Computed values

hybrid DFT (HSE06) run on AgKO₂Tl₂ (space group Cm, No. 8) finished: formation energy = -0.6 eV/atom
PET-OMAD-S (machine-learned potential) run on InGa6N7 (space group R3m) finished: elastic constant C44 = 74.77 GPa, Poisson's ratio (Hill average) = 0.277, Vickers hardness (empirical estimate) = 13.34 GPa, longitudinal speed of sound in a polycrystal = 6.763 km/s, transverse speed of sound in a polycrystal = 3.754 km/s, elastic Debye temperature = 544.5 K
HSEsol run on AgSn₂ (space group Fm-3m, No. 225), +0.8% biaxial strain in the (111) plane finished: energy relative to the unstrained cell = 0.010 meV/atom, mean in-plane stress, positive in tension = 0.110 GPa
WC run on Al₂O₃ (space group R3m, No. 160), +3% biaxial strain in the (0001) plane, other dimensions held finished: energy relative to the unstrained cell = 28.46 meV/atom, mean in-plane stress, positive in tension = 15.54 GPa
HSEsol run on LaEuPo2 (space group P4/mmm) finished: density of states within about 0.2 eV of the Fermi level = 0.324 states/eV per atom, spin polarisation near the Fermi level = 3.14 %, shear modulus (Hill average) = 24.21 GPa, Young's modulus (Hill average) = 61.78 GPa, elastic constant C11 = 77.25 GPa, elastic constant C12 = 52.21 GPa
PET-OMAD-S+D3(BJ) (machine-learned potential) run on BeSe (space group P4/nmm, No. 129), -1% uniaxial strain along [100] finished: volume = 17 Å³/atom
HSE12s+SOC run on ZrTiCo2Cu2In2 (space group P-4m2), -0.8% biaxial strain in the (110) plane finished: volume = 16 Å³/atom
DFT (PBEsol) run on La4NiAl3 (space group Pmm2) finished: lowest optical phonon at the zone centre (negative if imaginary) = -26.17 cm⁻¹
DFT (PBEsol) run on NbO₄Sc (space group C2/m, No. 12) (remark: without LO-TO splitting) finished: highest zone-center phonon frequency = 850 cm-1
DFT (PBEsol) run on CaCuGa₆ (space group P4/mmm, No. 123) finished: lowest optical phonon at the zone centre (negative if imaginary) = 24.65 cm⁻¹
DFT (r2SCAN) run on Ni₆Rh₃ScY₂ (space group C2/m, No. 12) finished: density = 8.510 g/cm³, mean distance to the nearest neighbour = 2.653 Å, lattice constant a = 9.517 Å, lattice constant b = 5.423 Å, lattice constant c = 6.683 Å, β of the conventional cell = 91.02 °
hybrid DFT (HSE06) run on NiRhZn₂ (space group I4/mmm, No. 139) finished: computed band gap = 0.0 eV
DFT (r2SCAN) run on BeCdS₄Zn₂ (space group I-42m, No. 121) finished: formation energy = -1.0 eV/atom
B3PW91 run on AlIn₄P₅ (space group I-4m2, No. 119) finished: computed band gap = 2.1 eV; vs measured: Al0.2In0.8P (P63mc): band gap 1.8 eV (nanostructure, 300 K, broad cathodoluminescence peak assigned to the shell)
DFT (r2SCAN) run on rock-salt MgSe (space group Fm-3m, No. 225), -4.5% uniaxial strain along [111] finished: lowest optical phonon at the zone centre (negative if imaginary) = 194.3 cm⁻¹, mean electronic relative permittivity = 5.780, long-wavelength refractive index (mean over directions) = 2.404, birefringence (extraordinary less ordinary index) = -0.019; vs measured: unstrained MgSe (rock salt, Fm-3m): refractive index 2.44 (at 589 nm); unstrained MgSe (rock-salt, Fm-3m): electronic permittivity 5.95
r2SCAN+SOC run on TaS2 (space group R-3m), -2.4% uniaxial strain along [1-100], other dimensions held finished: density of states within about 0.2 eV of the Fermi level = 0.478 states/eV per atom, mean Fermi velocity = 5.464 10⁵ m/s